Computed values

1. BiSbNb2O8 (space group Cm), 1 + 1 superlattice: GGA-PBEsol mean atomic volume 13.7 Å^3/atom
2. monoclinic ordered InSb0.5As0.5 (space group Cm): PET-OMat-S (machine-learned potential) mean atomic volume 33.1 Å^3/atom
3. hexagonal BiInMnZr3Hf3 (space group P-6), superlattice with a 1 + 1 repeat: GGA-PBEsol mean atomic volume 20.9 Å^3/atom
4. Zr3Ti3Sn2 (space group P-6m2), 1 + 1 superlattice: r2SCAN meta-GGA mean atomic volume 20.2 Å^3/atom
5. orthorhombic MnRb2Br2Cl2 (space group Cmm2), superlattice with a 2 + 2 repeat: GGA-PBEsol (remark: not the ground state) mean atomic volume 31.0 Å^3/atom
6. cubic LaOH (space group F-43m): MACE-MPA-0 (machine-learned potential) mean atomic volume 14.9 Å^3/atom
7. monoclinic PtNiSrGe (space group P2/m), superlattice with a 1 + 1 repeat: GGA-PBEsol mean atomic volume 20.5 Å^3/atom
8. cubic InN: B1WC mean atomic volume 15.2 Å^3/atom [measured: InN (P63mc): volume = 15.39 Å³/atom (diffraction)]
9. rhombohedral Ni4Ti (space group R-3m): EAM (force field) mean atomic volume 12.3 Å^3/atom
10. YLuGe2 (space group Pbcm), 2 + 2 superlattice: HSEsol+SOC mean atomic volume 21.3 Å^3/atom
11. Ca2SnPbAsP (space group P4mm), 1 + 1 superlattice: mBEEF mean atomic volume 27.6 Å^3/atom
12. rhombohedral In2Se (space group R-3m): PET-MAD-S 1.6 (machine-learned potential) mean atomic volume 27.9 Å^3/atom
13. cubic RuFeBa2O6 (space group Fm-3m): HSE06 hybrid DFT mean atomic volume 12.8 Å^3/atom
14. Hf2Zr2C2SeS (space group P3m1), 2 + 2 superlattice: HSE06 hybrid DFT mean atomic volume 15.5 Å^3/atom
15. tetragonal CdBaSb2 (space group P4/nmm): PET-OMAD-S (machine-learned potential) mean atomic volume 30.8 Å^3/atom
16. orthorhombic AlFe3SiGe (space group Pmma), superlattice with a 2 + 2 repeat: PET-OMat-S (machine-learned potential) mean atomic volume 11.4 Å^3/atom
17. rhombohedral InHf2C (space group R-3m): r2SCAN meta-GGA mean atomic volume 17.6 Å^3/atom
18. orthorhombic HgAuCsSe2 (space group Cmme): HSE06 hybrid DFT mean atomic volume 33.2 Å^3/atom
19. triclinic Zn2Sn2Ge2P2BiAs (space group P1), superlattice with a 2 + 2 repeat: HSE06 hybrid DFT mean atomic volume 23.4 Å^3/atom
20. tetragonal YCaSe2 (space group P4/mmm): MACE-MPA-0 (machine-learned potential) mean atomic volume 24.9 Å^3/atom
21. ε-SnCu3 (space group Pmmn): r2SCAN meta-GGA mean atomic volume 14.0 Å^3/atom [measured: volume = 14.05 Å³/atom (diffraction)]
22. orthorhombic ordered Rb0.5K0.5NbO3 (space group Amm2), superlattice with a 1 + 1 repeat: HSE06 hybrid DFT mean atomic volume 13.3 Å^3/atom
23. Na2SrSeS (space group P-3m1), 2 + 2 superlattice: GGA-PBEsol mean atomic volume 25.6 Å^3/atom
24. tetragonal In2ZnGeAs4 (space group I-42m): r2SCAN meta-GGA mean atomic volume 25.5 Å^3/atom
25. trigonal Ti3Zr3CN2 (space group P31m), superlattice with a 1 + 1 repeat: GGA-PBEsol mean atomic volume 14.3 Å^3/atom
26. orthorhombic Gd2B3C2 (space group Cmmm): SevenNet-0 (machine-learned potential) mean atomic volume 12.5 Å^3/atom
27. Ti3Sn (space group Cmcm): PET-MAD-S 1.6 (machine-learned potential) mean atomic volume 18.0 Å^3/atom
28. tetragonal Pd2ErYAs2P2 (space group P4mm), superlattice with a 1 + 1 repeat: PBEsol+U mean atomic volume 17.9 Å^3/atom
29. In2NbVO8 (space group Amm2), 1 + 1 superlattice: GGA-PBEsol mean atomic volume 14.1 Å^3/atom
30. monoclinic VCaSrO3 (space group P2/c), superlattice with a 2 + 2 repeat: HSE06 hybrid DFT (remark: not the ground state) mean atomic volume 13.3 Å^3/atom
31. tetragonal AgTlS (space group P4/nmm): rev-vdW-DF2 mean atomic volume 23.4 Å^3/atom
32. trigonal Ni3Cu3MoTa (space group P3m1), superlattice with a 2 + 2 repeat: EAM (force field) mean atomic volume 12.3 Å^3/atom